Computed values

| Formula | Space group | Case | Method | Result | lab value |
|---|---|---|---|---|---|
| CdB2GeO6 | R-3 | on the lattice of MgB2GeO6 | HISS | calculated E$_g$^dir 7.927 eV | - |
| wurtzite AlSb | - | +0.75% biaxial strain in the (0001) plane | HSE | calculated E$_g$^dir 1.494 eV | unstrained AlSb (phase not stated): smallest direct gap = 2.38 eV (25 K) |
| ordered SrS$_{0.5}$Se$_{0.5}$ | P4/mmm | - | MS2 | calculated E$_g$^dir 2.714 eV | - |
| SrAg2O2 | I41/amd | - | GGA-PBEsol | calculated E$_g$^dir 1.502 eV | - |
| ClF$_5$ | Cmc2$_1$ | - | GW (G0W0@r2SCAN) | calculated E$_g$^dir 7.880 eV | - |
| LiSc$_2$NbO$_6$ | R3 | - | r²SCAN | calculated E$_g$^dir 4.362 eV | - |
| Zn5S2Se3 | I-4m2 | - | GGA-PBEsol | calculated E$_g$^dir 1.481 eV | ZnS0.4Se0.6 (alloy, F-43m): band gap = 2.83 eV (film, optical transmittance) |
| RbMgSbI$_6$ | P312 | at 2 GPa | GGA-PBEsol | calculated E$_g$^dir 2.212 eV | - |
| HfSn$_2$O$_6$ | P$\bar{3}$1m | +2.4% uniaxial strain along [0001] | HSE | calculated E$_g$^dir 4.931 eV; strain energy 3.626 meV/atom; longitudinal stress in uniaxial tension (+) or compression (−) 4.072 GPa | - |
| ordered TiPtGe$_{0.5}$Si$_{0.5}$ | P$\bar{4}$m2 | -1.2% biaxial strain in the (001) plane | Hartree-Fock | calculated E$_g$^dir 6.172 eV | - |
| SrMg5Sb4 | P-3m1 | - | r²SCAN | calculated E$_g$^dir 1.689 eV | - |
| chalcopyrite AgAlSe$_2$ | I$\bar{4}$2d | -1% uniaxial strain along [001] | GLLB-SC | calculated E$_g$^dir 2.569 eV | unstrained AgAlSe2 (I-42d): band gap = 2.55 eV |
| CdGa$_4$Sb$_4$Te | R3m | on the lattice of CdGa4Sb4Se | HSE | calculated E$_g$^dir 0.876 eV | unstrained CdGa4Sb4Te (alloy, F-43m): band gap = 0.8 eV (300 K, handbook value) |
| MgGeSb2 | I-42d | - | rev-vdW-DF2 | calculated E$_g$^dir 0.240 eV | - |
| ordered Mg$_{0.4}$Cd$_{0.6}$S$_{0.8}$Se$_{0.2}$ | Imm2 | +1.5% biaxial strain in the (001) plane | LDA | calculated E$_g$^dir 1.432 eV | - |
| SrCaNI | P-6m2 | - | PBEsol+D3(BJ) | calculated E$_g$^dir 2.192 eV | - |
| Al$_2$B$_3$N$_5$ | I$\bar{4}$m2 | at 4 GPa | HSE | calculated E$_g$^dir 4.632 eV | - |
| GeTe2 | P21/c | on the lattice of SiTe2 | HSEsol+SOC | calculated E$_g$^dir 0.917 eV | - |
| Cu$_4$TiTe$_4$ | I$\bar{4}$2m | -0.75% uniaxial strain along [110] | HISS+SOC | calculated E$_g$^dir 1.879 eV | - |
| tetragonal perovskite PbTiO$_3$ | - | +1% biaxial strain in the (100) plane | HSE | calculated E$_g$^dir 3.914 eV | - |
| ordered Sc$_{0.25}$Al$_{0.75}$N | Amm2 | +2% biaxial strain in the (010) plane | r²SCAN | calculated E$_g$^dir 3.668 eV | - |
| Sr$_4$N$_2$HBr | R$\bar{3}$m | - | LDA | calculated E$_g$^dir 1.885 eV | - |
| ordered Ga$_{0.5}$Al$_{0.5}$N | P$\bar{4}$m2 | -0.8% biaxial strain in the (001) plane | LDA | calculated E$_g$^dir 2.958 eV | - |
| Sr$_6$ZrSe$_8$ | Fm$\bar{3}$m | on the lattice of Ca6ZrSe8 | HSE | calculated E$_g$^dir 2.462 eV | - |
| Ge$_3$S$_4$Se$_2$ | P3m1 | - | HISS+SOC | calculated E$_g$^dir 1.499 eV | - |
| Rb4Au4Se2TeS | Imm2 | at 6 GPa | TASK | calculated E$_g$^dir 3.193 eV | - |
| BaPtSe6 | P-1 | - | evGW@r2SCAN | calculated E$_g$^dir 2.418 eV | - |
| Cs$_2$CaCd$_2$S$_4$ | C2/m | -1.2% uniaxial strain along [100] | HSE | calculated E$_g$^dir 2.993 eV | - |
| CaSc$_2$ZrO$_6$ | R3 | - | HSE | calculated E$_g$^dir 6.193 eV | - |
| NaGaO$_2$ | R$\bar{3}$m | - | r2SCAN-L | calculated E$_g$^dir 1.551 eV | - |
| ordered Hg$_{0.8}$Cd$_{0.2}$Se$_{0.2}$Te$_{0.8}$ | R3m | on the lattice of Hg4ZnSeTe4 | B3LYP | calculated E$_g$^dir 0.231 eV | - |
| zinc-blende GaAs | F-43m | +1.2% uniaxial strain along [111] | HSE | calculated E$_g$^dir 1.278 eV; strain energy 1.362 meV/atom; longitudinal stress in uniaxial tension (+) or compression (−) 1.682 GPa | unstrained GaAs (zincblende, F-43m): band gap = 1.42 eV (300 K, spectroscopic ellipsometry) |